formula, space group, case, functional, remark, result, measured
Li2IrCd, "F-43m, cubic", -, rev-vdW-DF2, -, atomic volume 15.6 Å³ per atom, -
LiMoP2O8, "P2_1/c, monoclinic", -, PBEsol, -, maximum spin magnetic moment on a single atom 0.497 μ_B, -
Fe2Co6NiSi3, "I4/mmm, tetragonal", "+2% uniaxial strain along [100], other dimensions held", PBEsol, -, mean nearest-neighbour distance 2.379 Å; shortest Co–neighbor distance in the first coordination shell 2.357 Å; largest Co–ligand distance in the first coordination shell 2.801 Å, -
CaSrHf2O6, "Pmm2, orthorhombic", -, PBEsol, doubtful: it includes the strain energy of another functional's geometry, E_form -3.48 eV/atom, -
cubic HfO2, "Fm-3m, cubic", -, HSE06@PBE, -, theoretical Eg 5.54 eV, "HfO2 (phase not stated): band gap = 5.6 eV (approximate, gate dielectric)"
BaAl2ZrO6, "R32, rhombohedral", -, LDA, -, atomic volume 10.5 Å³ per atom, -
Ir, -, -, MS2, -, atomic volume 13.9 Å³ per atom, volume = 14.15 Å³/atom (diffraction)
ZnSiN2, "P3m1, trigonal", +1% uniaxial strain along [0001], PBEsol, -, strain energy Es 1.127 meV per atom; stress along the uniaxial loading direction (positive for tension) 3.575 GPa, -
wurtzite SiGe, -, -, r2SCAN, -, shear modulus (VRH average) 63.30 GPa; aggregate Young's modulus Y (VRH) 152.6 GPa; energy relative to the P3m1 phase 17.32 meV per atom; isotropic Poisson ratio (VRH) 0.205; empirical Vickers hardness estimate 9.559 GPa, -
Bi4S3Se3, -, isolated sheet, PBE, -, electron affinity χ 4.53 eV, -
Sr3Ti2SnO9, "P4/mmm, tetragonal", -2.4% uniaxial strain along [100], MACE-MPA-0 (machine-learned potential), -, strain energy Es 6.335 meV per atom; stress along the uniaxial loading direction (positive for tension) -6.838 GPa, -
Y2MgSe4, "Fd-3m, cubic", -, HSE06, -, theoretical Eg 2.21 eV, -